Computed values

[PBE0] zinc-blende gallium nitride [F-43m], in the unit cell of AlN: calculated E_g (direct) = 4.151 eV; vs experiment: unstrained GaN (cubic, F-43m): band gap 3.3 eV
[PBE] Al [Fm-3m], -2.4% biaxial strain in the (110) plane: volume per atom = 16 Å³/atom; vs experiment: unstrained Al (Fm-3m): volume 16.41 Å³/atom (diffraction)
[PBEsol] NaScHf2O6 [Pmm2], at 1.5 GPa (remark: doubtful): harmonic mean of the directional hole effective masses = 1.797 m_0
[PBEsol] Ru5Cu3 [Im-3m]: lattice parameter a = 5.909 Å, calculated density = 11.20 g/cm^3, ⟨d_NN⟩ = 2.559 Å, min. Ru–1NN distance = 2.559 Å, distance from Ru to its farthest first-shell neighbor = 2.559 Å
[LDA] La2SbO2 [I4/mmm] (remark: doubtful): density of states N(E) averaged over approximately E_F ± 0.2 eV = 0.168 states/eV per atom
[PBEsol] sodium chromite [C2/m], (001) biaxial strain, ε = -3%: lattice parameter a = 4.894 Å, lattice parameter b = 2.891 Å, unit-cell parameter c = 5.679 Å, calculated density = 4.635 g/cm^3, ⟨d_NN⟩ = 2.060 Å, min. Cr–1NN distance = 1.979 Å
[WC] TiNbV2N4 [P3m1], (0001) biaxial strain, ε = -4.5%: density of states N(E) averaged over approximately E_F ± 0.2 eV = 0.574 states/eV per atom
[HSE06@PBE] indium oxide [R-3], [0001]–[11-20] shear strain: +5.4%: calculated VBM–CBM gap = 2.6 eV; vs experiment: unstrained In2O3 (Ia-3): band gap 2.7 eV (300 K, indirect)